Computed values

Pb2SnTiO6 in No. 99 (biaxially strained by +2% in the (001) plane) was studied in HSEsol, where its calculated energy gap equals 3.43 eV.
Pb3ZrNb2O9 in No. 99 (under uniaxial strain of +1.6% in the [001] direction) was studied in MACE-MPA-0 (machine-learned potential), where its strain energy equals 1.260 meV/atom and its tension-positive uniaxial stress equals 1.609 GPa.
GaAl4P5 in Cm (+2% biaxial strain in the (001) plane, other dimensions held) was studied in DFT (PBEsol), where its hole conductivity effective mass (directional harmonic mean) equals 0.308 mₑ, its strain energy equals 9.661 meV/atom and its mean in-plane stress (negative in compression) equals 3.730 GPa.
Within DFT (PBE), Co2IrAl in Immm (remark: doubtful: it includes the strain energy of another functional's geometry) is found to have a heat of formation of -0.24 eV per atom.
Within PBE+U, Sr2GdAu2 in No. 58 is found to have a net magnetization of 0.00 μB per atom.
Experimentally, Ti3Ga (P63/mmc) has a = 5.75 Å (Ni3Sn type). Within DFT (PBEsol), D019 Ti3Ga in P63/mmc is found to have a volumetric mass density of 5.635 g cm⁻³, an average nearest-neighbor distance of 2.762 angstrom, a lattice parameter a of 5.623 angstrom, a lattice parameter c of 4.592 angstrom and an average of the 12 shortest interatomic distances from the Ga site of 2.802 angstrom.
Experimentally, CsAgCl2 (Cmcm) has a = 4.374, b = 19.199, c = 5.685 Å (diffraction, on the paper's own axes). Within DFT (PBEsol), CsAgCl2 in No. 63 is found to have a lattice parameter a of 4.371 angstrom, a lattice parameter b of 18.88 angstrom, a lattice parameter c of 5.538 angstrom, a volumetric mass density of 4.530 g cm⁻³ and an average nearest-neighbor distance of 2.747 angstrom.
HfGeO4 in Pnc2 was studied in HSE03, where its calculated smallest direct gap equals 4.468 eV.
Within PET-OMat-S (machine-learned potential), Fe2SeTe in No. 164 is found to have a compression modulus of 84 GPa.
Within GW (G₀W₀@PBE), MgB2HfO6 in No. 148 is found to have a calculated smallest direct gap of 7.686 eV.
Na2PtC2 in P-3m1 was studied in DFT (PBE), where its G_VRH equals 23.79 GPa, its modulus of elasticity (Hill average) equals 61.68 GPa, its elastic modulus C11 equals 46.46 GPa, its elastic modulus C12 equals 18.34 GPa and its elastic modulus C13 equals 13.76 GPa.
B4SbAs3 in No. 215 was studied in PET-MAD-S 1.6 (machine-learned potential), where its cell volume per atom equals 14.8 Å³ per atom.
MgZn5O6 in P3m1 (+2% uniaxial strain along [1-100]) was studied in PET-MAD-S 1.6 (machine-learned potential), where its cell volume per atom equals 11.9 Å³ per atom.
NaLi2H3 in P-3m1 (-1% uniaxial strain along [11-20]) was studied in GW (G₀W₀@PBE), where its calculated smallest direct gap equals 5.867 eV.
cesium hexafluoroniobate(V) in No. 148 was studied in HSE06@PBE, where its calculated energy gap equals 8.24 eV.
Within DFT (PBEsol), LaLuSi2O7 in C2 is found to have a volumetric mass density of 5.437 g cm⁻³, an average nearest-neighbor distance of 1.752 angstrom, a lattice parameter a of 7.024 angstrom, a lattice parameter b of 9.031 angstrom, a lattice parameter c of 4.725 angstrom and a β (conventional cell) of 100.8 degrees.